First-principles data

PBE predicts that cubic BaZrO3 (#221) has an electron effective mass of 0.50 m0. PBEsol gives NaY3S3TeSe (P-6) a hole eff. mass (directional harmonic avg.) of 0.746 m0. SevenNet-0 (machine-learned potential) gives MoRhCo2 intermetallic (#156) a formation energy from the elements of 0.06 eV/atom. PBE gives BaPbZr2O6 (P4/mmm) (+1% biaxial strain in the (001) plane, other dimensions held) (remark: doubtful) a hole eff. mass (directional harmonic avg.) of 1.649 m0. Experimentally, unstrained Na2Ge2Se5 (Cmcm) has a volume of 27.66 Å³/atom (diffraction). PBEsol gives Na2Ge2Se5 (Cmcm) (-0.8% uniaxial strain along [010]) a volume of 27.1 Å3/atom. PBE+D3(BJ) predicts that ordered WS1.25Te0.75 (#6) (at 2 gigapascals) (remark: doubtful: the gap is so narrow that the bands may be inverted) has a hole eff. mass (directional harmonic avg.) of 1.175 m0. Experiment gives NiAl (Pm-3m) at ambient pressure a volume of 11.96 Å³/atom (diffraction). PBEsol gives B2 NiAl (Pm-3m) (at 4 GPa) a volume of 11.5 Å3/atom. LDA predicts that TaRu3 intermetallic (#221) has a DOS within ~0.2 eV of EF of 1.060 states/eV per atom and a Fermi velocity averaged over the Fermi surface of 5.051 10⁵ m/s.